1. CdGa4As4S (R3m): HSE06, with r2SCAN's spin-orbit correction calculated absorber band gap in the cell 1.37 eV
2. Cu2CdSiS4 (Pmn21): HSE06, with r2SCAN's spin-orbit correction calculated absorber band gap in the cell 2.37 eV [experimental value: band gap 2.52 eV (powder, UV/Vis/NIR diffuse reflectance)]
3. Cu2SiSe3 (Cc): HSE06, with r2SCAN's spin-orbit correction calculated absorber band gap in the cell 1.43 eV
4. CuZn2InSe4 (copper zinc indium selenide) (I-42m): HSE06, with r2SCAN's spin-orbit correction calculated absorber band gap in the cell 1.42 eV
5. Ag2InGaTe2Se2 (C2): HSE06, with r2SCAN's spin-orbit correction calculated absorber band gap in the cell 1.01 eV
6. Ca3GaAs3 (calcium gallium arsenide) (Pnma): HSE06, with r2SCAN's spin-orbit correction calculated absorber band gap in the cell 0.94 eV
7. Ag2TeS3 (Cc): HSE06, with r2SCAN's spin-orbit correction calculated absorber band gap in the cell 1.93 eV
8. PbZrS3 (lead zirconium sulfide) (Pnma): HSE06, with r2SCAN's spin-orbit correction calculated absorber band gap in the cell 1.66 eV
9. AgGaTeS (Cc): HSE06, with r2SCAN's spin-orbit correction calculated absorber band gap in the cell 1.58 eV
10. TeSe (P1): HSE06, with r2SCAN's spin-orbit correction calculated absorber band gap in the cell 0.88 eV [experimental value: Se0.5Te0.5 (alloy, P3121): optical gap 0.75 eV (approximate, nominal composition, optical absorption)]
11. Ga4SbAs3 (P-43m): HSE06, with r2SCAN's spin-orbit correction calculated absorber band gap in the cell 0.69 eV [experimental value: GaAs0.75Sb0.25 (alloy, F-43m): band gap 1.08 eV (film, 300 K, photoemission)]
12. Sc2TeSe2 (Immm): HSE06, with r2SCAN's spin-orbit correction calculated absorber band gap in the cell 1.29 eV
13. Cd3Te2S (Imm2), light: lamp, lifetime: 1, gap: HSE06, bands: semilocal: HSE06, with r2SCAN's spin-orbit correction calculated absorber band gap in the cell 1.27 eV
14. Cs3NbCl8 (P63mc): HSE06, with r2SCAN's spin-orbit correction calculated absorber band gap in the cell 1.87 eV
15. 2H-MoS2 (P6_3/mmc), light: 405, lifetime: 1, gap: G0W0, bands: semilocal: G₀W₀@r2SCAN, with r2SCAN's spin-orbit correction calculated absorber band gap in the cell 1.40 eV
16. MgZnSi2P4 (I-4): HSE06, without spin-orbit coupling calculated absorber band gap in the cell 2.02 eV